Comparing methods with experiment: resistivity at 300 K

PrSi (Pnma). Calculations give 48 μΩ cm with DFT-r2SCAN. In the lab it is 102 μΩ cm (293 K).

full-Heusler ScPd2Sn. Calculations give 47.3 μΩ cm with DFT-r2SCAN, 49.83 μΩ cm with the Boltzmann equation for a metal (on r2SCAN's electron-phonon coupling, with PBEsol's spin-orbit correction) and 51.83 μΩ cm with DFT-PBEsol. Measurements give 86.38 μΩ cm (polycrystal, 300 K, ac van der Pauw four-probe).

B20 PtAl (P213). Calculations give 24.71 μΩ cm with DFT-PBEsol, 31 μΩ cm with PBEsol+SOC and 22.66 μΩ cm with DFT-r2SCAN. Measurements give 51 μΩ cm (cubic chiral B20 (FeSi type), single crystal, 300 K, electrical transport).

Ni2P (P-62m). Calculations give 41 μΩ cm with DFT-r2SCAN and 37.13 μΩ cm with DFT-PBEsol. Experiment gives 32 μΩ cm (293 K).